Calculated properties

Crystal; Space group; Case; expt.; Functional; Atomic volume [A^3/atom]
TaN; I41md; +0.8% biaxial strain in the (001) plane; unstrained TaN (P6/mmm): volume = 11.28 Å³/atom (diffraction); r2SCAN; 11.0
RuAgZn2; P4/mmm, no. 123; -; -; r2SCAN; 14.2
GeSiC; Imm2, no. 44; uniaxially strained by +1.5% along [100]; -; r²SCAN+rVV10; 14.3
Na2AcLuTe4; P2/m, no. 10; -; -; PBEsol; 32.8
VWIrPt; Pmmm, no. 47; -; -; PBEsol; 14.2
RaMgPH; P3m1, no. 156; +1% (0001) biaxial strain; -; rVV10+SOC; 23.3
ordered Ga0.75Al0.25N; Amm2, no. 38; uniaxially strained by -1.5% along [001]; -; r2SCAN; 11.1
alpha-PbO2-type GeO2; -; +0.75% (001) biaxial strain; unstrained GeO2 (P42/mnm): volume = 9.22 Å³/atom (diffraction); PBEsol; 9.3
Rb2VMnF6; Fm-3m, no. 225; -; -; SevenNet-0 (machine-learned potential); 15.7
Y2HfInN; P4/mmm, no. 123; -; -; PBEsol; 20.1
Nb5Cu; Cmmm, no. 65; -; -; HISS; 16.9
TiZr2N; Immm, no. 71; -; -; r2SCAN; 16.9
HfPdCu4; F-43m; -; -; PBEsol; 13.1
MgV2O6; C2/m, no. 12; -; volume = 11.28 Å³/atom (diffraction); r2SCAN; 13.0
Al2NP; Cm; -1% uniaxial strain along [100]; -; r2SCAN; 14.6
MgCd3S2Se2; R3m; -; -; LDA; 25.5
CdTiWO6; P312, no. 149; -; -; HSE06; 12.1
CaZn4S5; I-4m2, no. 119; -; -; PBEsol; 21.1
LiLaS2; P-3m1; -; -; HSE06; 23.8
Mg2AuIn; Cmmm; -; -; r²SCAN+rVV10; 19.5
Mg3Cd4S5Se2; R3m; -; -; MACE-MPA-0 (machine-learned potential); 26.1
Mo2GaC; R3m, no. 160; -; -; PBEsol; 12.9
Zr3SSe3Te2; P3m1, no. 156; -; -; HSE06+D3(BJ); 24.7
InAl2P2As; I-4m2, no. 119; uniaxially strained by -3.6% along [110]; -; r2SCAN; 22.6
InGa4P3As2; R3m, no. 160; -; -; r2SCAN; 22.3
Al4CN2O; I-42m; at 9 GPa; -; TM; 10.3
Mg3BN3; P4/mmm; -; Mg3BN3 (P63/mmc): volume = 12.46 Å³/atom (diffraction); PET-MAD-S 1.6 (machine-learned potential); 10.7
InBiO2; P63/mmc; -; -; PET-OMat-S (machine-learned potential); 17.4
Sr3Mg2CoO6; C2, no. 5; -; -; HSE06; 15.3
InGa2P2As; I-4m2, no. 119; +1.2% (001) biaxial strain; -; BEEF-vdW; 24.2
BaAu2Al3; P6/mmm, no. 191; -; -; LDA; 20.1
InGa4P3Sb2; R3m, no. 160; +1.5% (0001) biaxial strain; -; r²SCAN+D3(BJ)-ATM; 25.0